DFT results

TiCo4Cu3 (space group I4/mmm) was studied in r2SCAN meta-GGA (remark: doubtful), where its density of states within about 0.2 eV of the Fermi energy equals 0.492 states/eV per atom, its spin polarization P close to the Fermi level equals -45.69 %, its Voigt–Reuss–Hill shear modulus equals 73.35 GPa, its VRH-averaged elastic modulus E equals 192.6 GPa, its elastic stiffness constant C11 equals 226.1 GPa and its elastic stiffness constant C12 equals 181.7 GPa.

LaO2 (space group P-1) was studied in DFT (PBEsol), where its wavenumber of the lowest-lying optical phonon at the Brillouin zone centre (negative if imaginary) equals 55.73 1/cm.

Within r2SCAN meta-GGA, W3MoRh2 (space group Fmm2) is found to have a volume of 16 Å³ per atom.

Hf2Co (space group I4/mcm) was studied in DFT (PBEsol) (remark: without LO-TO splitting), where its highest optical phonon frequency at Γ equals 226 1/cm.

NbPd2Al (space group P4/mmm) (at 6 GPa) was studied in DFT (PBEsol), where its density of states within about 0.2 eV of the Fermi energy equals 0.572 states/eV per atom and its avg. Fermi velocity vF equals 4.813 10⁵ m/s.

Within DFT (PBEsol), Mg2CdHgTe4 (space group P3m1) (under biaxial strain of +2% in the (0001) plane) is found to have a wavenumber of the lowest-lying optical phonon at the Brillouin zone centre (negative if imaginary) of 21.41 1/cm.

CoNi2Pt3Cu6 (space group C2/m) was studied in DFT (PBEsol), where its density of states within about 0.4 eV of the Fermi energy equals 0.792 states/eV per atom, its spin polarization P close to the Fermi level equals -41.83 %, its Voigt–Reuss–Hill shear modulus equals 82.89 GPa, its VRH-averaged elastic modulus E equals 219.8 GPa, its ω_max(Γ) of the simulation cell equals 279.1 1/cm and its max. atomic spin moment ms equals 1.728 μ_B.

Within DFT (PBEsol), Nb4Cu (space group C2/m) is found to have a ΘD (elastic) of 308.9 K.

SbB3N4 (space group P-4m2) was studied in GFN1-xTB (tight binding), where its density of states within about 0.2 eV of the Fermi energy equals 0.454 states/eV per atom, its Voigt–Reuss–Hill shear modulus equals 93.07 GPa, its VRH-averaged elastic modulus E equals 251.5 GPa, its elastic stiffness constant C11 equals 631.7 GPa, its elastic stiffness constant C12 equals 121.3 GPa and its elastic stiffness constant C13 equals 163.6 GPa.

BeZnGe2As4 (space group I-4) was studied in HSE06 hybrid DFT (remark: without LO-TO splitting), where its highest optical phonon frequency at Γ equals 516 1/cm.

Within HSE06 hybrid DFT, NbW2TiC4 (space group Cmm2) is found to have a theoretical E_gap of 0.0 eV.

Within CHGNet 0.3.0 (machine-learned potential), W2AuPd3 (space group Pmm2) (uniaxial strain ε = +0.8% along [001]) (remark: without LO-TO splitting) is found to have a highest optical phonon frequency at Γ of 159 1/cm.

ZnCd4S4Te (space group I-4) was studied in r2SCAN meta-GGA, where its conduction-band effective mass equals 0.14 mₑ.

thortveitite-type Co2As2O7 (P = 15 GPa) was studied in TM, where its net magnetization equals 0.5 μB per atom.

Within mBEEF, FrAlTe2 (space group P6_3/mmc) is found to have a volume of 35 Å³ per atom.

Within DFT (PBEsol), BaSrSe2O8 (space group P-3m1) (remark: doubtful) is found to have a reciprocal of the direction-averaged inverse hole effective mass of 2.874 mₑ.

Within RS-DDH, Rb2LiIrBr6 (space group P-3m1) is found to have a theoretical E_gap of 4.2 eV.

Within r2SCAN meta-GGA, In2Ga3AsBi4 (space group Imm2) (cell parameters taken from In2Ga3AsSb4) is found to have a density of states within about 0.2 eV of the Fermi energy of 0.052 states/eV per atom.

Within r2SCAN meta-GGA, Cd3ZnSe3Te (space group P3m1) is found to have a wavenumber of the lowest-lying optical phonon at the Brillouin zone centre (negative if imaginary) of 27.72 1/cm, a directionally averaged lattice thermal conductivity κL at 300 K of 6.336 W m-1 K-1, a κL perpendicular to c at 300 K of 6.621 W m-1 K-1 and a κl,avg (300 K, no isotope scattering) of 6.463 W m-1 K-1.

Within PBEsol+D3, B2PAs (space group I-42d) (-4.5% uniaxial strain along [110], other dimensions held) is found to have a theoretical direct band gap of 0.562 eV.

Al5N2As3 (space group R3m) (cell parameters taken from Ga5N2As3) was studied in DFT (PBEsol), where its density of states within about 0.2 eV of the Fermi energy equals 0.093 states/eV per atom.

Within HSE06+BSE, TiGeSi2O8 (space group Immm) (under biaxial strain of -1.6% in the (001) plane) is found to have a binding energy Eb of the lowest-energy direct exciton of 0.633 eV and an index of refraction at 589 nm (excitons included) of 2.078.

Within DFT (PBEsol), Co2LiSn (space group Fm-3m) (remark: without LO-TO splitting) is found to have a highest optical phonon frequency at Γ of 438 1/cm.

Within HSE12, IrNiCuAl3 (space group P4mm) is found to have a density of states within about 0.2 eV of the Fermi energy of 0.125 states/eV per atom, a Voigt–Reuss–Hill shear modulus of 106.0 GPa, a VRH-averaged elastic modulus E of 265.5 GPa, an elastic stiffness constant C11 of 300.1 GPa, an elastic stiffness constant C12 of 129.4 GPa and an elastic stiffness constant C13 of 125.6 GPa.

Within GW (G0W0 from r2SCAN), Cu2ZnI4 (space group I-42m) (+1% uniaxial strain along [100]) is found to have a theoretical direct band gap of 2.878 eV. In the lab, Cu2ZnI4 (I-42m) shows a band gap of 3.1 eV (film, optical absorption).

HfCuSn (space group F-43m) was studied in PET-OMat-S (machine-learned potential), where its Voigt–Reuss–Hill shear modulus equals 51.63 GPa, its VRH-averaged elastic modulus E equals 132.7 GPa, its elastic stiffness constant C11 equals 175.7 GPa, its elastic stiffness constant C12 equals 66.62 GPa, its elastic stiffness constant C44 equals 49.78 GPa and its Poisson's ratio (Voigt–Reuss–Hill average) equals 0.285.

NbRu2 (space group Fd-3m) was studied in DFT (PBEsol), where its Poisson's ratio (Voigt–Reuss–Hill average) equals 0.326, its longitudinal sound velocity vl (polycrystalline) equals 6.298 km/s, its vt (polycrystal) equals 3.197 km/s and its ΘD (elastic) equals 431.1 K.

V2Fe (space group Cmcm) (on the lattice of Ti2Fe) was studied in DFT (PBEsol), where its mean nearest-neighbour distance equals 2.570 Å and its d_avg (V site to first-shell neighbours) equals 2.765 Å.

K4SiGeP4 (space group I222) (uniaxial strain ε = +1% along [001]) was studied in PET-MAD-S 1.6+D3(BJ) (machine-learned potential), where its strain energy Es equals 0.418 meV atom⁻¹ and its σ_uniaxial (tensile > 0) equals 0.473 GPa.

Within r2SCAN+rVV10, SnGeTe3 (space group R-3) (remark: without LO-TO splitting) is found to have a highest optical phonon frequency at Γ of 191 1/cm.

Within r2SCAN meta-GGA, ScRhCu4 (space group F-43m) is found to have a resistivity ρ at 300 K of 24 μΩ cm.

Mg3In2 (space group P-3m1) was studied in PET-MAD-S 1.6 (machine-learned potential), where its volume equals 25 Å³ per atom.